Simulation summary

When Mn2Rh3Sb (P-3m1) is calculated with AM05, the volume per atom is 15 Å3/atom. We ran SevenNet-l3i5 (machine-learned potential) on UOsB4 (Cmmm, no. 65) and found that its volume per atom is 10 Å3/atom. When FeZn6 (Fm-3m, no. 225) (biaxially strained by +1% in the (111) plane) is calculated with MACE-MPA-0 (machine-learned potential), the volume per atom is 15 Å3/atom. As measured, C20H28Br2O4 (P21/c) at ambient pressure has a volume of 9.72 Å³/atom (100 K, diffraction). When C20H28Br2O4 (P21/c) (at 2 GPa) is calculated with optB88-vdW, the volume per atom is 8 Å3/atom. When KCN (R3m) (at 5 GPa) is calculated with BLYP, the volume per atom is 17 Å3/atom. We ran PET-MAD-S 1.6 (machine-learned potential) on Be2Ag4SiGeTe8 (Amm2, no. 38) and found that its volume per atom is 29 Å3/atom. Experimentally, BaTiO3 (Amm2) has a volume of 12.85 Å³/atom (diffraction). We ran PET-OMat-S (machine-learned potential) on barium titanate (Amm2, no. 38) and found that its volume per atom is 14 Å3/atom. When AsNS2F6 (C2/m, no. 12) (P = 8 GPa) is calculated with rev-vdW-DF2, the volume per atom is 12 Å3/atom. We ran optB86b-vdW on BaSrCo4P8 (P4/mmm, no. 123) (biaxially strained by +2% in the (001) plane) and found that its volume per atom is 17 Å3/atom. We ran r2SCAN on WTa2 (P-1) and found that its volume per atom is 17 Å3/atom. When CdZn7S6Se2 (P3m1, no. 156) is calculated with PBEsol, the volume per atom is 21 Å3/atom. When ScTiRuIn (P4mm, no. 99) is calculated with PBEsol, the volume per atom is 18 Å3/atom. When Ca3Ag2Sn (P4/mmm, no. 123) is calculated with PET-OMat-S (machine-learned potential), the volume per atom is 27 Å3/atom. We ran r2SCAN on Y2AsSb (P3m1, no. 156) (P = 6 GPa) and found that its volume per atom is 26 Å3/atom. We ran HSE06+D3 on F (Fmmm) (at 4 GPa) and found that its volume per atom is 12 Å3/atom. Measurements on ZnPtF6 (R-3) find a volume of 12.37 Å³/atom (diffraction). When ZnPtF6 (R-3) is calculated with SevenNet-0 (machine-learned potential), the volume per atom is 13 Å3/atom.